First-principles data

| crystal | symmetry | case | functional | result | measured |
|---|---|---|---|---|---|
| HfTi₂Ni₃Sn₃ | Imm2, no. 44 | [001] axis strained uniaxially by +1.6% | PBE | lattice parameter a 4.232 Å; b lattice parameter 12.69 Å; cell length c 6.110 Å; crystallographic density Dx 8.163 g/cm3; average nearest-neighbor distance ⟨dNN⟩ 2.577 Å; minimum first-shell distance around Ni 2.559 Å | - |
| Fe2P-type BaCl₂ | - | - | PBEsol | lattice parameter a 7.978 Å; cell length c 4.582 Å; crystallographic density Dx 4.107 g/cm3; average nearest-neighbor distance ⟨dNN⟩ 3.108 Å | a = 8.113, c = 4.675 Å (hexagonal); BaCl2 (Pnma): density 3.89 g/cm³ (298 K) |
| Ge₅C₇ | P3m1, no. 156 | - | rVV10 | lattice parameter a 2.980 Å; cell length c 18.62 Å; crystallographic density Dx 5.187 g/cm3; average nearest-neighbor distance ⟨dNN⟩ 1.825 Å; minimum first-shell distance around Ge 1.915 Å; longest center-to-vertex distance in the Ge coordination polyhedron 2.580 Å | - |
| vacancy-ordered double perovskite Rb₂SnBr₆ | Fm3̄m, no. 225 | - | r2SCAN | lattice parameter a 10.75 Å; crystallographic density Dx 4.110 g/cm3; average nearest-neighbor distance ⟨dNN⟩ 2.884 Å; minimum first-shell distance around Rb 3.802 Å; longest center-to-vertex distance in the Rb coordination polyhedron 3.802 Å | a = 10.678 Å (powder X-ray diffraction) |
| SrAl₂ZrO₆ | P4/mmm, no. 123 | at 2 gigapascals | r2SCAN | lattice parameter a 3.672 Å; cell length c 7.352 Å; crystallographic density Dx 5.506 g/cm3; average nearest-neighbor distance ⟨dNN⟩ 1.974 Å; minimum first-shell distance around Al 1.815 Å; longest center-to-vertex distance in the Al coordination polyhedron 1.861 Å | - |
| LaCoO₃ | Imma, no. 74 | NSP calculation | PBE | lattice parameter a 5.373 Å; b lattice parameter 7.682 Å; cell length c 5.496 Å; crystallographic density Dx 7.202 g/cm3; average nearest-neighbor distance ⟨dNN⟩ 2.041 Å | LaCoO3 (R-3c): density 7280 kg/m³, or 7.28 g/cm³ (298 K, from lattice constants) |
| wurtzite ZnSe | P63mc | -1.5% biaxial strain in the (0001) plane | PBEsol | lattice parameter a 3.920 Å; cell length c 6.601 Å; crystallographic density Dx 5.458 g/cm3; average nearest-neighbor distance ⟨dNN⟩ 2.422 Å; minimum first-shell distance around Zn 2.422 Å; longest center-to-vertex distance in the Zn coordination polyhedron 2.439 Å | unstrained ZnSe (wurtzite, P63mc): a = 4.003, c = 6.54 Å, density 5.26 g/cm³ (300 K) |
| AgBiBr₄ | P2/m, no. 10 | at 1 gigapascals | LDA | lattice parameter a 6.269 Å; b lattice parameter 4.052 Å; cell length c 6.749 Å; crystallographic density Dx 6.172 g/cm3; average nearest-neighbor distance ⟨dNN⟩ 2.747 Å; average distance from the Bi site to its 6 nearest neighbors 2.845 Å | - |
| BiTaS₂Se₂ | P3m1, no. 156 | - | PBE+D3(BJ) | lattice parameter a 3.488 Å; cell length c 12.74 Å; crystallographic density Dx 7.572 g/cm3; average nearest-neighbor distance ⟨dNN⟩ 2.661 Å | - |
| Fe4Co3Pt | Cmmm | -2% uniaxial strain along [010] | PBE | lattice parameter a 5.934 Å; b lattice parameter 11.38 Å; cell length c 2.877 Å; crystallographic density Dx 10.18 g/cm3; average nearest-neighbor distance ⟨dNN⟩ 2.471 Å; minimum first-shell distance around Co 2.443 Å | - |
| MoAsBr | P6̄m2, no. 187 | - | rev-vdW-DF2 | lattice parameter a 3.184 Å; cell length c 13.59 Å; crystallographic density Dx 6.979 g/cm3; average nearest-neighbor distance ⟨dNN⟩ 2.623 Å | - |
| MoSiC₂ | P4̄m2, no. 115 | +1% isotropic strain within the (001) plane | PBEsol | lattice parameter a 3.147 Å; cell length c 4.727 Å; crystallographic density Dx 5.251 g/cm3; average nearest-neighbor distance ⟨dNN⟩ 1.941 Å; minimum first-shell distance around Mo 2.027 Å; longest center-to-vertex distance in the Mo coordination polyhedron 2.027 Å | - |
| DyNiP | P6₃/mmc, no. 194 | - | PBE | lattice parameter a 3.897 Å; cell length c 15.38 Å | - |
| delta-MoN | P63mc | -1.5% uniaxial strain along [0001] | PBEsol | lattice parameter a 5.714 Å; cell length c 5.539 Å; crystallographic density Dx 9.327 g/cm3; average nearest-neighbor distance ⟨dNN⟩ 2.126 Å; minimum first-shell distance around Mo 2.113 Å; longest center-to-vertex distance in the Mo coordination polyhedron 2.192 Å | unstrained MoN (hexagonal): density 9.18 g/cm³ (theoretical density); unstrained MoN (hexagonal, P63mc): a = 5.725, c = 5.608 Å (superstructure cell with doubled axes) |
| Na₂HCl | R3̄m, no. 166 | +3% isotropic strain within the (0001) plane | PBEsol | lattice parameter a 3.834 Å; cell length c 17.97 Å; crystallographic density Dx 1.796 g/cm3; average nearest-neighbor distance ⟨dNN⟩ 2.631 Å; minimum first-shell distance around H 2.585 Å; longest center-to-vertex distance in the H coordination polyhedron 2.585 Å | - |
| Ba3NiGe5O14 | P321 | - | PBE+U | lattice parameter a 8.576 Å; cell length c 5.359 Å | - |
| PrAuSn | P6₃/mmc, no. 194 | - | PBE | lattice parameter a 4.755 Å; cell length c 7.984 Å; crystallographic density Dx 9.698 g/cm3; average nearest-neighbor distance ⟨dNN⟩ 2.962 Å | a = 4.71, c = 7.64 Å (CaIn2 type, X-ray powder diffraction) |
| HfSTe | P3m1, no. 156 | - | rVV10 | lattice parameter a 3.830 Å; cell length c 6.369 Å; crystallographic density Dx 6.939 g/cm3; average nearest-neighbor distance ⟨dNN⟩ 2.686 Å | - |
| tetragonal NaNbO3 | P4/mbm | +2% biaxial strain in the (110) plane | PBE | lattice parameter a 5.586 Å; cell length c 4.062 Å; crystallographic density Dx 4.296 g/cm3; average nearest-neighbor distance ⟨dNN⟩ 2.126 Å; minimum first-shell distance around Na 2.612 Å; longest center-to-vertex distance in the Na coordination polyhedron 3.086 Å | unstrained NaNbO3 (orthorhombic, Pbcm): density 4.55 g/cm³; unstrained NaNbO3 (phase II, tetragonal, P4/mbm): a = 5.564, c = 3.943 Å (873 K) |
| cubic BaZrO₃ | Pm3̄m, no. 221 | at 9 gigapascals | PBE | lattice parameter a 4.161 Å; crystallographic density Dx 6.373 g/cm3; average nearest-neighbor distance ⟨dNN⟩ 2.253 Å; minimum first-shell distance around Ba 2.942 Å; longest center-to-vertex distance in the Ba coordination polyhedron 2.942 Å; ΔV/V0 -5.204 % | BaZrO3 (cubic perovskite, Pm-3m) at ambient pressure: a = 4.193 Å; BaZrO3 (perovskite type, Pm-3m) at ambient pressure: density 6.232 g/cm³ (X-ray cell volume) |
| InBN₂ | R3m, no. 160 | at 10 gigapascals | PBEsol | lattice parameter a 2.977 Å; cell length c 15.39 Å; crystallographic density Dx 6.480 g/cm3; average nearest-neighbor distance ⟨dNN⟩ 1.678 Å; minimum first-shell distance around N 1.441 Å; longest center-to-vertex distance in the N coordination polyhedron 1.792 Å | - |
| Mg₅HgSTe₂Se₃ | Cm, no. 8 | -2.4% isotropic strain within the (100) plane | PBEsol | lattice parameter a 16.21 Å; b lattice parameter 4.211 Å; cell length c 9.979 Å; crystallographic density Dx 4.256 g/cm3; average nearest-neighbor distance ⟨dNN⟩ 2.569 Å; minimum first-shell distance around S 2.477 Å | - |
| CsYTi₂O₆ | P4/mmm, no. 123 | at 10 gigapascals | PBE | lattice parameter a 3.915 Å; cell length c 7.696 Å; crystallographic density Dx 5.820 g/cm3; average nearest-neighbor distance ⟨dNN⟩ 2.085 Å; minimum first-shell distance around O 1.892 Å; longest center-to-vertex distance in the O coordination polyhedron 1.977 Å | - |
| ordered HfW₀.₅Mo₀.₅N₂ | C2/m, no. 12 | [010] axis strained uniaxially by +2.4% | r2SCAN | lattice parameter a 12.61 Å; b lattice parameter 3.012 Å; cell length c 5.061 Å; crystallographic density Dx 13.07 g/cm3; average nearest-neighbor distance ⟨dNN⟩ 2.223 Å; minimum first-shell distance around N 2.212 Å | - |